Simulation summary

r2SCAN+rVV10 predicts that orthorhombic Cu$_{3}$AgNi (space group No. 44) (+3% biaxial strain in the (001) plane, other dimensions held) has a calculated energy band gap of 0.00 eV.

HSEsol predicts that monoclinic VScO$_{4}$ (space group No. 13) (at 6 GPa) has a calculated energy band gap of 3.32 eV. In the lab, VScO4 (I41/amd) at ambient pressure shows an optical gap of 3.49 eV (77 K, lowest band of the luminescence excitation spectrum).

DD-r2SCANH gives orthorhombic Na$_{2}$CsRbSeS (space group No. 44) a calculated energy band gap of 4.28 eV.

HSEsol gives 3R-WS2 (space group R3m) (+2.4% shear strain between [11-20] and [1-100]) a calculated energy band gap of 1.64 eV. When unstrained WS2 (3R, R3m) is measured, the optical gap is 2.07 eV.

GW (G0W0 from r2SCAN) predicts that SiSn (space group P63mc) has a calculated energy band gap of 1.01 eV.

PBE0 gives tetragonal SnAg$_{2}$MgTe$_{4}$ (space group No. 82) (+1.2% uniaxial strain along [100]) a calculated energy band gap of 1.71 eV.

HSE12s predicts that orthorhombic SnAuSb (space group No. 31) has a calculated energy band gap of 0.00 eV.

r2SCAN0 predicts that ilmenite-type TiNiO$_{3}$ (+4.5% uniaxial strain along [1-100], other dimensions held) (remark: not the ground state) has a calculated energy band gap of 5.55 eV.

optPBE-vdW predicts that trigonal Ti$_{3}$SSe$_{5}$ (space group No. 156) has a calculated energy band gap of 0.00 eV.

r²SCAN gives K2SrCdBiSb (space group I212121) (on the lattice of K2CaCdBiSb) a calculated energy band gap of 0.82 eV.

M06 predicts that orthorhombic Cd$_{3}$Zn$_{2}$SSe$_{4}$ (space group No. 44) (-0.75% biaxial strain in the (001) plane) (remark: doubtful: the k-mesh, or the interpolation on it, may be too coarse) has a calculated energy band gap of 2.25 eV.

revM11 gives RbKCu2Se2 (space group P-3m1) a calculated energy band gap of 5.95 eV.